DFT results

TaHfMo₂P₄ (space group Amm2, No. 38) was studied in BEEF-vdW, where its volume per atom equals 15.7 Å³ per atom.

Within r2SCAN, Rb₄HI₂Cl (space group Cmmm, No. 65) is found to have a volume per atom of 44.4 Å³ per atom.

TiNb2Mn3 (space group P4/mmm) (-1% uniaxial strain along [100]) was studied in PBEsol, where its volume per atom equals 13.4 Å³ per atom.

Within PET-OMAD-S (machine-learned potential), Cu₃BiSe₄ (space group C2/m, No. 12) is found to have a volume per atom of 19.7 Å³ per atom.

Within r²SCAN+rVV10, NiPt₅Fe₂ (space group I4/mmm, No. 139) (-1.2% biaxial strain parallel to (001)) is found to have a volume per atom of 13.9 Å³ per atom.

Mg2Ni3In (space group R-3m) was studied in PET-OMat-S (machine-learned potential), where its volume per atom equals 15.4 Å³ per atom.

Ni7Cu (space group Fm-3m) was studied in r2SCAN, where its volume per atom equals 10.6 Å³ per atom.

NaLiCdO2 (space group P3m1) was studied in r²SCAN+D4, where its volume per atom equals 12.2 Å³ per atom.

FrTlInCl₃ (space group Cmmm, No. 65) was studied in r²SCAN+SOC, where its volume per atom equals 37.7 Å³ per atom.

Within r2SCAN, brookite TiO2 (space group Pbca) is found to have a volume per atom of 10.7 Å³ per atom. In the lab, it shows a volume of 10.72 Å³/atom (diffraction).

half-Heusler HfIrSb was studied in PBEsol, where its volume per atom equals 20.6 Å³ per atom.

FePt3 (space group P4/mmm) was studied in r²SCAN-L, where its volume per atom equals 14.9 Å³ per atom. Experiment gives FePt3 (Pm-3m) a volume of 14.42 Å³/atom (diffraction).

Li₂SOH₂ (space group Pmn2₁, No. 31) was studied in N12, where its volume per atom equals 10.8 Å³ per atom.

In₅NAs₄ (space group R3m, No. 160) was studied in r²SCAN+rVV10, where its volume per atom equals 25.4 Å³ per atom.

Within PET-OMat-S (machine-learned potential), Ge5SiN8 (space group F-43m) (-0.75% biaxial strain in the (111) plane) is found to have a volume per atom of 9.8 Å³ per atom.

Within optB88-vdW, SnGeSb₂S₅ (space group R3m, No. 160) is found to have a volume per atom of 25.1 Å³ per atom.

Within PBEsol, Rb₂PN₅ (space group Fmmm, No. 69) is found to have a volume per atom of 19.6 Å³ per atom.

Within PET-OMAD-S (machine-learned potential), AlB₄N₅ (space group I-4m2, No. 119) (-2.25% biaxial strain parallel to (001)) is found to have a volume per atom of 6.5 Å³ per atom.

MgInIBrCl (space group Pmmm, No. 47) was studied in BEEF-vdW, where its volume per atom equals 32.2 Å³ per atom.

BaMgZn₂ (space group Amm2, No. 38) was studied in WC, where its volume per atom equals 25.3 Å³ per atom.

ordered BeMgS₀.₅Te₁.₅ (space group P-4m2, No. 115) was studied in HSE06, where its volume per atom equals 25.1 Å³ per atom.

Li₂HfBr₂I₄ (space group C2/m, No. 12) was studied in PBEsol, where its volume per atom equals 35.5 Å³ per atom.

Within HSE06, Hf2AgIn (space group P4/mmm) is found to have a volume per atom of 20.5 Å³ per atom.

Within LDA, MgTi₂Sn (space group P4/mmm, No. 123) is found to have a volume per atom of 17.5 Å³ per atom.

Within LDA, Ca₂MgNSb (space group P4/mmm, No. 123) is found to have a volume per atom of 19.7 Å³ per atom.

Within r²SCAN+rVV10, SrLaFe₂O₆ (space group Fm-3m, No. 225) is found to have a volume per atom of 11.4 Å³ per atom.

Within HSE06, SrS₃ (space group Aea2, No. 41) is found to have a volume per atom of 25.4 Å³ per atom.

ordered CdS₀.₆Se₀.₂Te₀.₂ (space group Imm2, No. 44) was studied in revPBE0+SOC, where its volume per atom equals 28.5 Å³ per atom.

Within PBEsol, InLaPt4 (space group F-43m) is found to have a volume per atom of 18.6 Å³ per atom.

Within optB88-vdW, PdCd (space group Pm-3m, No. 221) is found to have a volume per atom of 17.7 Å³ per atom. In experiments on PdCd (P4/mmm), the volume is 16.64 Å³/atom (diffraction).

Within r²SCAN+SOC, Ti₃LiAl₂ (space group Cmmm, No. 65) is found to have a volume per atom of 16.1 Å³ per atom.

Within r2SCAN, CsGeAs (space group P3m1, No. 156) is found to have a volume per atom of 31.3 Å³ per atom.